According to r2SCAN+rVV10, TlTeF5 (Pnma) has a bulk modulus B of 24 GPa. At the r²SCAN level, the (041) surface of La2Pt4Cu3 (Cmce) shows a work function of 3.70 eV. At the r²SCAN level, Zn2Ag10La (C2/m) (spin-orbit: if heavy) shows an electrical resistivity due to phonon scattering at 300 K in the direction of highest conductivity (r²SCAN plus any spin-orbit coupling correction) of 17.15 μΩ·cm, a ρ_max/ρ_min over directions (r2SCAN, SOC-corrected where applicable) of 1.63, a ρ_ph(77 K) from Ziman's formula (r2SCAN, with any SOC correction) of 4.26 μΩ·cm, a d ln ρ_e-ph/dT at T = 300 K (r2SCAN, SOC-corrected where applicable) of 0.343 % per K, an electron momentum relaxation time at 300 K (Drude model) of 10.7 fs and a plasma energy ħω_p (r2SCAN) of 4.78 eV. At the r2SCAN+rVV10 level, BaAg4Se3 (Cmcm) shows a V/N of 23.6 Å^3/atom. According to r2SCAN+rVV10, B19 Mg0.5Cd0.5 has a V/N of 20.6 Å^3/atom. Measurements on it find a volume of 21.31 Å³/atom (diffraction). According to r²SCAN, quaternary Heusler SnNiCoMn has a crystallographic density D_x of 8.79 g/cc, an E_compound − E_competing phases of -14 meV/atom, a cohesive energy per atom of 4.18 eV per atom and a D(E_F) of 0.22 per eV per atom. At the r2SCAN+rVV10 level, Cd3AgCl8 (C2/m) shows a magnetic moment of 0.00 μB per atom. According to r²SCAN, ZrRh2Au (Fm-3m) has a magnetic moment of 0.00 μB per atom. According to r2SCAN+rVV10, tetragonal TlSe (I4/mcm) has a calculated direct gap E_g^dir of 0.81 eV. Measurements on it find a smallest direct gap of 0.99 eV (in the basal plane, polarised optical measurement). At the Boltzmann equation in the hybrid HSE06+D3 level, ordered GdI0.5Cl2.5 (Pm) shows a κ_C/(κ_P + κ_C) at 300 K (phonon BTE, HSE06) of 13.58 % and a mean frequency-normalised phonon linewidth at 300 K from HSE06 Boltzmann transport of 3.63 %. According to r²SCAN, Al3SnO6 (R-3) has a crystallographic density D_x of 4.64 g/cc, an E_compound − E_competing phases of 437 meV/atom and a cohesive energy per atom of 5.57 eV per atom. According to Boltzmann equation in PET-MAD, on a structure that the potential relaxed and DFT didn't, Ga2SiO5 (I41/amd) (temperature: 300, grain: 20) has a fractional contribution of the wave-like channel to κ_ph at T = 300 K from the BTE using a machine-learning potential (MLP) of 5.95 %, a MLIP-BTE ratio of four-phonon to total scattering for heat-conducting modes at T = 300 K of 6.1 %, a cutoff MFP giving half of the total lattice thermal conductivity at 300 K by the BTE with a machine-learned force field of 21.1 nm, a lattice thermal conductivity along the a axis at 300 K from the Boltzmann transport equation with a machine learning interatomic potential of 13.34 W m-1 K-1, a BTE-calculated LTC along the b axis at 300 K using a machine-learning force field (MLFF) of 13.34 W m-1 K-1 and a lattice thermal conductivity along the c axis at 300 K (BTE, MLIP) of 5.83 W m-1 K-1.